DFT results

r²SCAN predicts that yttrium zirconium nitride (YZr4N4) (space group I4/m, no. 87) has a ΔE_f of -1.74 eV/atom.
r²SCAN gives zirconium nitride (Zr5N6) (space group C2/m, no. 12) a magnetic moment of 0.00 μB per atom.
Kwant, on bands from HSE06 with spin-orbit coupling gives rubidium copper bromide (Rb2CuBr5) (space group I4mm, no. 107) (remark: for an indirect gap, without phonons) a tunnelling current at a reverse bias of 0.3 V of 2.8 log₁₀ of A/cm².
r²SCAN gives the (041) surface plane of cobalt aluminum boride (Co2AlB2) (space group Cmmm, no. 65) a specific surface energy of 1.63 J m⁻².
r²SCAN gives lithium silver germanide (LiAg2Ge) (space group Fm-3m, no. 225) a calculated VBM–CBM gap of 0.00 eV.
Meep, on r²SCAN gives CaGa2 intermetallic (space group P6_3/mmc, no. 194) a wire-grid polarizer extinction ratio at 365 nm of 30.1 dB and a TM transmittance of the wire-grid polarizer at 365 nm of 70 %.
r²SCAN+rVV10 predicts that BaSe2S (space group P2_1, no. 4) has a magnetic moment of 0.00 μB per atom.
Experiment gives BaAg2GeS4 (I-42m) a band gap of 2.02 eV (powder, UV-Vis-NIR diffuse reflectance). HSE predicts that BaAg2GeS4 (space group I-42m, no. 121) has a calculated VBM–CBM gap of 1.64 eV.
r²SCAN gives calcium uranium oxide (Ca3UO6) (space group P2_1/c, no. 14) a bulk modulus of 113 GPa.
revTPSS predicts that Fe5Ga3 (space group Cmmm) has a ΔE_f of -0.16 eV/atom.
As measured, PbTeO3 (C2/c) has a volume of 17.46 Å³/atom (295 K, diffraction). r²SCAN+rVV10 predicts that PbTeO3 (space group P4_1, no. 76) has a volume of 16.7 Å³/atom.
r²SCANh predicts that strontium tantalum oxide (Sr4Ta2O9) (space group P-3c1, no. 165) has an ion-clamped dielectric constant of 3.44, a minimum optical phonon frequency at q = 0 of 53 cm⁻¹ and a maximum zone-center phonon frequency with LO-TO splitting of 770 cm⁻¹.